Zn3PI2Br (Pm) by r2SCAN+rVV10 → volume 27.8 Å³/atom
K₄GeSe₄ (P2₁) by r2SCAN+rVV10 → volume 31.3 Å³/atom
CsCuHfTe3 (Cmcm) by r2SCAN+rVV10 → volume 31.6 Å³/atom
LaAgCdAs2 (P3m1) by r2SCAN+rVV10 → volume 23.9 Å³/atom
Hf2InC MAX phase (P63/mmc) by PBEsol → volume 17.2 Å³/atom
Zr4C3 (C2/m) by r2SCAN → volume 15.0 Å³/atom
Ca₇Pt₂₄GeO₄₈ (Cmm2), without spin polarization by r2SCAN → volume 11.9 Å³/atom
perovskite-type LuRh₃B by PBEsol → volume 14.0 Å³/atom; vs measured: volume = 14.16 Å³/atom (diffraction)
Zn₈Al₁₅CrO₃₂ (R3̄m) by r2SCANh → volume 9.4 Å³/atom
BaSb₂Se₄ (P2₁/c) by r2SCAN+rVV10 → volume 29.6 Å³/atom; vs measured: volume = 29.31 Å³/atom (diffraction)
Ba₂Cu₅Si₄ (C2/m) by r2SCAN → volume 19.6 Å³/atom
Ca₂₆MgO₂₇ (Fm3̄m) by r2SCAN0 → volume 13.5 Å³/atom
Ti₃FeNi₁₂ (P6̄m2) by r2SCAN → volume 11.3 Å³/atom
PdV₂O₆ (P1̄) by r2SCAN → volume 11.5 Å³/atom
UZrC₂ (R3̄m) by r2SCAN+rVV10 → volume 14.2 Å³/atom
Ga₂Si₂O₇ (C2/m) by r2SCAN → volume 10.4 Å³/atom
CoSb₃ (Im3̄) by r2SCAN+rVV10 → volume 23.0 Å³/atom; vs measured: volume = 23.69 Å³/atom (diffraction)
BiGa₇Rh₈F₄₈ (R3̄) by r2SCAN0 → volume 11.9 Å³/atom
CuGa (Pnma) by r2SCAN → volume 13.7 Å³/atom
BaSr2Ag (Pnma) by r2SCAN → volume 45.5 Å³/atom
Ba₃Au₃Zn (C2/m) by r2SCAN+rVV10 → volume 30.5 Å³/atom
Sr₈Y₃Cu₈GaNb₄O₃₂ (Imm2) by r2SCAN+U → volume 12.3 Å³/atom
YRuGa₃ (Pm3̄m) by r2SCAN → volume 17.4 Å³/atom
Na₆PdSn₂ (R3̄m) by LDA → volume 25.6 Å³/atom
Zr₂V₆Sb₉ (P4/nmm) by PBEsol → volume 19.4 Å³/atom
CaIn (I4/mmm) by r2SCAN → volume 28.1 Å³/atom
ZrCl (Fm3̄m), without spin polarization by r2SCAN → volume 18.1 Å³/atom; vs measured: ZrCl (R-3m): volume = 22.37 Å³/atom (diffraction)
Tl₈SeS₇O₂₄F₈ (Cm) by HSE06 → volume 17.7 Å³/atom
La₂MgPdO₆ (P2₁/c) by r2SCAN+rVV10 → volume 12.2 Å³/atom
tetragonal BiOCl, without spin polarization by r2SCAN+rVV10 → volume 18.6 Å³/atom; vs measured: BiOCl (P4/nmm): volume = 18.59 Å³/atom (diffraction)
Mo₃₁PO₄₈ (R3) by r2SCAN+U → volume 12.0 Å³/atom
Li₅Sr₃Cd₂ (Cmmm) by r2SCAN+rVV10 → volume 30.7 Å³/atom